Computed values

crystal & space group & system & measured & theory & cell volume per atom [Å³ per atom] \\
\hline
TaNb2N3 & Pmn21 & +0.8% biaxial strain in the (001) plane & - & DFT (r2SCAN) & 11 \\
NaPt3B & P6/mmm & - & volume = 14.67 Å³/atom (diffraction) & PW91 & 15 \\
ordered Ge$_{0.5}$Si$_{0.5}$O$_{2}$ & Fmmm, orthorhombic & - & - & DFT (PBE) & 20 \\
Hf$_{3}$Sn$_{3}$N$_{8}$ & R$\bar{3}$m, rhombohedral & (11$\bar{2}$0) plane strained biaxially by -2% & - & PET-MAD-S 1.6 (machine-learned potential) & 13 \\
ζ-FeZn$_{13}$ & - & (001) plane strained biaxially by +0.5% & unstrained FeZn13 (C2/m): volume = 14.66 Å³/atom (293 K, diffraction) & DFT (PBEsol) & 14 \\
Sm$_{2}$Co$_{3}$Ge & P6$_{3}$/mmc, hexagonal & - & - & DFT (PBE) & 16 \\
YZnGaO$_{4}$ & R3m, rhombohedral & (10$\bar{1}$0) plane strained biaxially by +0.8% & - & DFT (PBEsol) & 12 \\
TiMoN2 & P-6 & +1.6% biaxial strain in the (0001) plane & - & DFT (PBEsol) & 11 \\
GeSi$_{2}$N$_{4}$ & Pm, monoclinic & (010) plane strained biaxially by -1.5% & - & PET-OMAD-S (machine-learned potential) & 11 \\
RbNaHI & P4mm, tetragonal & +1% [001] uniaxial strain & - & PBE+D3 & 34 \\
HfV$_{3}$O$_{8}$ & Pmmm, orthorhombic & (001) plane strained biaxially by +1.5% & - & MACE-MPA-0 (machine-learned potential) & 11 \\
GeSi$_{2}$ & C2/c, monoclinic & (001) plane strained biaxially by -1.2% & - & PET-OMAD-S (machine-learned potential) & 20 \\
VWN$_{2}$ & Pmm2, orthorhombic & - & - & LAK & 10 \\
PdAuBi$_{4}$Sb$_{4}$ & C222, orthorhombic & - & - & MACE-MPA-0 (machine-learned potential) & 28 \\
Hf$_{2}$NiCu & Amm2, orthorhombic & (010) plane strained biaxially by +0.8% & - & WC & 16 \\
MgZnSi$_{2}$O$_{6}$ & R3, rhombohedral & -3.6% [11$\bar{2}$0] uniaxial strain & - & DFT (PBEsol) & 9 \\
stannite Cu$_{2}$CdSnSe$_{4}$ & - & - & volume = 24.26 Å³/atom (diffraction) & DFT (r2SCAN) & 25 \\
InAl3P2As2 & R3m & - & - & PET-MAD-S 1.6 (machine-learned potential) & 23 \\
marcasite FeTe$_{2}$ & Pnnm, orthorhombic & -2% [010] uniaxial strain & unstrained FeTe2 (Pnnm): volume = 21.44 Å³/atom (diffraction) & PET-OMat-S (machine-learned potential) & 21 \\
In3AlN4 & Cm & - & - & DFT (PBEsol) & 14 \\
wurtzite AlN & P63mc & +1.2% biaxial strain in the (0001) plane & unstrained AlN (P63mc): volume = 10.43 Å³/atom (diffraction) & DFT (PBEsol) & 11 \\
BaCaRu$_{2}$O$_{6}$ & Imm2, orthorhombic & - & - & DFT (PBE) & 13 \\
CoNi$_{3}$Si$_{8}$ & Pm$\bar{3}$m, cubic & (111) plane strained biaxially by -1.5% & - & DFT (PBE) & 13 \\
V2SeO4F2 & Imma & - & - & PBE+U & 15 \\
ZrNi4Zn & F-43m & -0.8% biaxial strain in the (110) plane & - & PET-OMat-S (machine-learned potential) & 13 \\
RuPt$_{2}$Ni & P4/mmm, tetragonal & -3.6% [110] uniaxial strain & - & DFT (PBEsol) & 13 \\
bcc Ir & - & - & Ir (Fm-3m): volume = 14.15 Å³/atom (diffraction) & PET-OMat-S (machine-learned potential) & 15 \\
Al$_{2}$NP & P3m1, trigonal & - & - & DFT (PBEsol) & 15 \\
2H-CuAlO$_{2}$ & - & - & volume = 9.99 Å³/atom (diffraction) & PBE+D3 & 10 \\
Rb$_{5}$PI$_{2}$ & P4/mmm, tetragonal & at a pressure of 2 GPa & - & PBE+D3(BJ) & 45 \\
In$_{6}$PAs$_{3}$Sb$_{2}$ & Cm, monoclinic & - & - & DFT (PBEsol) & 24 \\
Ru2PtAgAl & #107 & +1.5% uniaxial strain along [110] & - & MACE-MPA-0 (machine-learned potential) & 15 \\